* rock salt zirconium carbide, -2% [111] uniaxial strain: DFT (PBEsol) average DOS within approximately ±0.2 eV of the Fermi level 0.152 states/eV per atom, mean Fermi velocity ⟨v$_{F}$⟩ 5.369 10⁵ m/s, strain energy per atom 6.182 meV per atom, uniaxial stress (tension positive) -7.751 GPa
* TaNiGe [P-6m2]: WC (remark: doubtful: it includes the strain energy of another functional's geometry) enthalpy of formation -0.32 eV/atom
* Al$_{4}$Ir$_{5}$RuMo$_{2}$ [I4/mmm]: r2SCAN meta-GGA atomic volume 13.8 Å^3/atom
* Sn$_{7}$S$_{2}$Se$_{2}$Te$_{3}$ [R$\bar{3}$m]: PET-OMat-S (machine-learned potential) min. optical phonon freq. at Γ (imag. as negative) -50.98 cm⁻¹
* KRbH$_{2}$Cl$_{4}$ [I422]: r²SCAN-L m$_{e}$* 0.44 m0
* AlCoIrTi [F$\bar{4}$3m]: MS-PBEl enthalpy of formation -0.93 eV/atom
* TaW2Mo [Immm]: PET-OMAD-S (machine-learned potential) compression modulus 259 GPa
* SnY$_{2}$Ge [Pm]: DFT-LDA atomic volume 23.6 Å^3/atom
* Ag2BiGaSe4 [I-4]: r²SCAN+D3(BJ) relative permittivity ε$_{r}$ (electronic contribution, averaged over directions) 8.415, long-wavelength refractive index n$_{∞}$ averaged over polarisation directions 2.901
* Nb$_{2}$Li$_{2}$Se$_{3}$S [P3m1], +1.5% [11$\bar{2}$0] uniaxial strain: DFT (PBEsol) atomic volume 17.2 Å^3/atom
* Zr6CdAg [Pm-3]: MS1 atomic volume 21.6 Å^3/atom
* AlPt$_{2}$Lu$_{2}$ [Immm]: HSE06 hybrid DFT calculated energy band gap 0.00 eV
* SnNbS$_{2}$Se$_{2}$ [P$\bar{3}$m1], ε$_{biax}$ = +2.4% in the (0001) plane: optB88-vdW average DOS within approximately ±0.2 eV of the Fermi level 0.425 states/eV per atom
* SrFe2Sb2 [P-3m1]: MS-B86bl atomic volume 24.7 Å^3/atom
* Sn$_{2}$Al$_{3}$CoY$_{3}$ [P$\bar{6}$2m]: r2SCAN meta-GGA ρ$_{ph}$(300 K) in the ab plane 31.61 μΩ-cm, c-axis electron-phonon resistivity at 300 K 33.23 μΩ-cm, electron-phonon coupling constant λ 0.233, electron mean free path λ (300 K) 9.642 nm
* In$_{4}$Se$_{5}$S [Cm]: PET-MAD-S 1.6+D3(BJ) (machine-learned potential) atomic volume 25.2 Å^3/atom
* Mo$_{5}$W [C2/m]: HSE06 hybrid DFT enthalpy of formation 0.00 eV/atom
* HfGe2 [Cmcm], +0.75% biaxial strain in the (001) plane: r²SCAN+D3(BJ)-ATM average DOS within approximately ±0.2 eV of the Fermi level 0.272 states/eV per atom, strain energy per atom 1.329 meV per atom, average of the two in-plane principal stresses (tension taken as positive) 1.585 GPa
* L10 CuAu [P4/mmm]: N12 atomic volume 14.5 Å^3/atom [observed: volume = 14.39 Å³/atom (diffraction)]
* AuCa$_{2}$As [Fm$\bar{3}$m]: AFQMC atomization energy per atom 3.472 eV/atom
* FrCsTiCl6 [F-43m]: r²SCAN+D3(BJ) highest phonon frequency at q = 0 for the cell used in the calculation 324.7 cm⁻¹, enthalpy of mixing ΔH$_{mix}$ from the Fm$\bar{3}$m end members Fr$_{2}$TiCl$_{6}$ and Cs$_{2}$TiCl$_{6}$ 0.813 meV per atom
* Sc$_{2}$N [P6$_{3}$mc], +3.6% biaxial strain in (11$\bar{2}$0), no Poisson relaxation: DFT (PBEsol) min. optical phonon freq. at Γ (imag. as negative) 40.54 cm⁻¹
* ZnMg$_{3}$O$_{4}$ [Pm]: DFT-LDA (remark: doubtful: it includes the strain energy of another functional's geometry) enthalpy of formation -2.61 eV/atom
* Li$_{3}$H$_{2}$F [P$\bar{3}$m1]: PBEsol+D3(BJ) (remark: doubtful: it includes the strain energy of another functional's geometry) enthalpy of formation -1.34 eV/atom